Simulation summary

Crystal, Symmetry, experiment, Theory, V/N [Å³/atom]
Cu3Co4O7, R3m, -, DFT-r2SCAN, 10.0
Sc3Ge2, Cmme, -, DFT-r2SCAN, 20.0
cubic triberyllium dinitride, No. 230, Be3N2 (Ia-3): volume 6.75 Å³/atom (diffraction), DFT-r2SCAN, 6.6
tetragonal Cu₃In₂Sb₄, No. 123, -, r2SCAN+rVV10, 22.2
monoclinic TiGa₂Sn₂, No. 12, -, DFT-r2SCAN, 20.8
rhombohedral barium zirconium borate, No. 148, BaZr(BO3)2 (R3c): volume 13.07 Å³/atom (diffraction), DFT-r2SCAN, 13.2
monoclinic ScAs₃S₆, No. 12, -, r2SCAN+rVV10, 23.2
tetragonal ScIn₃S₆, No. 109, -, r2SCAN+rVV10, 23.4